Calculated properties

Formula; Symmetry; Case; experiment; Functional; Remark; Result
Rb3CrO8; I-42m, #121; -; -; DFT (r2SCAN); -; "theoretical largest energy gap near the Fermi level 2.531 eV; theoretical HOMO-LUMO gap 2.531 eV"
sanmartinite (zinc tungsten oxide); -; Se substituting for Zn, site fraction 1/4; -; HSEsol; -; "theoretical largest energy gap near the Fermi level 2.259 eV; theoretical HOMO-LUMO gap 2.259 eV"
Mg7ZnO8; Cm; neutral O vacancy (site 2 of 8), 32-atom cell; -; DFT (r2SCAN); -; "theoretical largest energy gap near the Fermi level 2.465 eV; theoretical HOMO-LUMO gap 2.465 eV"
P2S7; P-1, #2; Cl substituting for S (site 3 of 7), site fraction 1/28; -; r2SCANh; -; "theoretical largest energy gap near the Fermi level 1.863 eV; theoretical HOMO-LUMO gap 1.863 eV; total spin moment per cell 1 μB; highest spin magnetic moment among all atomic sites 0.357 μB"
scheelite-type potassium tetraoxorhenate(VII); -; neutral native O interstitial, 24-site supercell; -; hybrid DFT (HSE06); -; "theoretical largest energy gap near the Fermi level 4.574 eV; theoretical HOMO-LUMO gap 4.574 eV"
Pb2HfTiO6; Cm, #8; neutral O vacancy defect (site 4 of 4), 30-site supercell; -; DFT (r2SCAN); -; "theoretical largest energy gap near the Fermi level 1.456 eV; theoretical HOMO-LUMO gap 1.152 eV"
BaS3 (barium trisulfide); P2_12_12, #18; -; BaS3 (P-421m): band gap = 2.6 eV (film, 295 K, optical transmission); DD-RSH-CAM; -; "theoretical largest energy gap near the Fermi level 2.464 eV; theoretical HOMO-LUMO gap 2.464 eV"
Li3VOF5; P1; neutral F vacancy (site 3 of 5), 30-atom cell; -; DD-RSH-CAM; doubtful; theoretical largest energy gap near the Fermi level 4.519 eV
Zn2STe; Cm; Se substituting for Te (site 2 of 3), 1 in 9; undoped ZnS0.5Te0.5 (alloy): band gap = 2.36 eV; hybrid DFT (HSE06); -; "theoretical largest energy gap near the Fermi level 1.268 eV; theoretical HOMO-LUMO gap 1.268 eV"
SiS2-type beryllium dibromide; -; Se substituting for Br, x_Se = 12.5%; -; r2SCAN+D3(BJ); -; "theoretical largest energy gap near the Fermi level 3.980 eV; theoretical HOMO-LUMO gap 1.382 eV"
chalcopyrite silver aluminium diselenide; -; S substituting for Se, site fraction 1/16; undoped AgAlSe2 (I-42d): band gap = 2.5 eV; DFT (LDA); -; "theoretical largest energy gap near the Fermi level 1.026 eV; theoretical HOMO-LUMO gap 1.026 eV"
ScAgTe2; R3m, #160; -; -; PBE0; -; "theoretical largest energy gap near the Fermi level 1.764 eV; theoretical HOMO-LUMO gap 1.764 eV"
RbKS; Pnma, #62; Na substituting for Rb, site fraction 1/8; -; AM05; -; "theoretical largest energy gap near the Fermi level 2.292 eV; theoretical HOMO-LUMO gap 2.292 eV"
In2Ga3AlAs6; Pmm2; neutral In-on-Al antisite, 48-atom cell; -; hybrid DFT (HSE06); -; "theoretical largest energy gap near the Fermi level 0.957 eV; theoretical HOMO-LUMO gap 0.957 eV"
FeOBr (iron(III) oxide bromide); P2/c, #13; neutral O vacancy defect, 24-site supercell; -; rVV10; -; "theoretical largest energy gap near the Fermi level 0.231 eV; theoretical HOMO-LUMO gap 0.000 eV"
chalcopyrite-type CuPN2; -; -; -; r2SCAN+SOC; -; "theoretical largest energy gap near the Fermi level 2.143 eV; theoretical HOMO-LUMO gap 2.143 eV"